formula; symmetry; case; theory; calculated band gap [eV]; measured
ZrSnS₄ (zirconium tin sulfide); C2/m; sheet, 1 layer thick; LDA; 1.22; -
InGaS₃ (indium gallium sulfide); Cmc2₁; -; HSE06+D3(BJ); 2.81; InGaS3 (P61): band gap = 2.73 eV (imaging spectroscopic ellipsometry)
Rh₂BaGeP; -; (100) film, thickness ~8 Å, Co replacing the outermost Rh atoms; HISS; 0.00; -
Hf₂CN₄; P-3m1; (10-11) facet, t_film = 11.3 Å; HSE06; 3.79; -
Zr2PdGa; P4/mmm; (110) surface, 8.5 Å film; HSE06; 0.00; -
Ca-La-Ni-Ga compound CaLa₂Ni₄Ga₂; C2/m; (001) facet, t_film = 8.0 Å; MS-B86bl; 0.00; -
Ag-Cu compound AgCu₂; -; (11-20) film, approximately 8 Å thick, {211} in cubic notation, with rhodium replacing the outermost silver; HSE06; 0.00; -
CaMgTi₂O₆ (calcium magnesium titanium oxide); Pmn2₁; -; DD-RSH-CAM; 5.12; -